Simulation summary

We ran PBE on orthorhombic FePt$_{2}$Ni (space group Pmmm) ([001] axis strained uniaxially by +1.2%) and found that its net magnetic moment μ is 1.07 μ_B/atom.
When monoclinic HfZrTi$_{2}$Si$_{4}$ (space group Pm) (+3.6% biaxial strain parallel to (001)) is calculated with PBEsol, the average volume per atom is 16.5 Å³ per atom.
When zinc-blende InP (space group F-43m) (-4.5% (001) biaxial strain, out-of-plane dimension fixed) is calculated with GFN1-xTB (tight binding) (remark: without LO-TO splitting), the ω$_{max}$(Γ) is 396 1/cm. In the lab, unstrained InP (zinc blende (B3), F-43m) shows a highest zone-centre phonon of 306.9 cm⁻¹ (confocal micro-Raman).
When hexagonal Fe$_{3}$Sn (ferromagnetic order) is calculated with LDA (remark: doubtful: it includes the strain energy of another functional's geometry), the formation energy is 0.09 eV per atom.
When monoclinic Ni$_{3}$Sb$_{2}$PCl (space group C2) (-3% strain along the [001] axis, no transverse cell relaxation) is calculated with rev-vdW-DF2, the calculated VBM–CBM gap is 0.00 eV.
When Sn2SiGeO8 (space group Pmmm) (+1% uniaxial strain along [100], other dimensions held) is calculated with rigid-ion Morse (force field), the elastic strain energy is 1.464 meV/atom and the uniaxial stress (+ tensile, − compressive) is 4.451 GPa.
When orthorhombic ordered Hf$_{0.25}$Ti$_{0.75}$Si (space group Pmmm) ([001] axis strained uniaxially by -2.25%) is calculated with PBE, the density of electronic states g(E) within roughly 0.2 eV on either side of the Fermi level is 0.530 states/eV per atom.
When orthorhombic ordered Sc$_{0.8}$In$_{0.2}$N (space group Immm) (-1.5% biaxial strain parallel to (001)) is calculated with r²SCAN, the unit-cell parameter a is 3.170 Å, the b-axis length is 4.475 Å, the unit cell dimension c is 16.16 Å, the volumetric mass density is 5.283 g cm⁻³, the mean nearest-neighbor separation is 2.227 Å and the shortest N nearest-neighbour distance is 2.210 Å.
When trigonal GaAl$_{5}$N$_{3}$As$_{3}$ (space group P3m1) is calculated with PBEsol, the density of electronic states g(E) within roughly 0.4 eV on either side of the Fermi level is 0.161 states/eV per atom.
We ran PBEsol on alpha-LiBi ([100] axis strained uniaxially by +1.6%) and found that its calculated VBM–CBM gap is 0.00 eV. Measurements on unstrained LiBi (α, L1_0, P4/mmm) find a band gap of 0 eV (a metal, no gap).
We ran PBE on Heusler MnFe$_{2}$Si ([111] axis strained uniaxially by +2%) and found that its density of electronic states g(E) within roughly 0.2 eV on either side of the Fermi level is 1.005 states/eV per atom, its mean Fermi velocity ⟨v$_{F}$⟩ is 1.311 10⁵ m/s, its spin polarization ratio near the Fermi energy is 98.29 % and its largest local spin magnetic moment μ$_{spin}$ is 2.444 μ_B.
When a two-dimensional structure of ZrSnSe$_{4}$ is calculated with PBE+SOC, the vacuum work function is 5.77 eV.
We ran SevenNet-l3i5 (machine-learned potential) on trigonal Ce$_{2}$HfO$_{6}$ (space group P-3m1) and found that its average volume per atom is 12.7 Å³ per atom.
We ran MACE-MPA-0 (machine-learned potential) on Al4NPAs2 (space group Cm) and found that its average volume per atom is 18.8 Å³ per atom.
When LaY2N3 (space group P-3m1) is calculated with PBEsol (remark: doubtful: the gap is so narrow that the bands may be crossed or inverted), the calculated direct gap E$_{g}$,dir is 0.225 eV.
When willemite-II Si$_{3}$N$_{4}$ (under 15 GPa pressure) is calculated with PBEsol, the average volume per atom is 9.1 Å³ per atom. When Si3N4 (P63/m) at ambient pressure is measured, the volume is 10.39 Å³/atom (150 K, diffraction).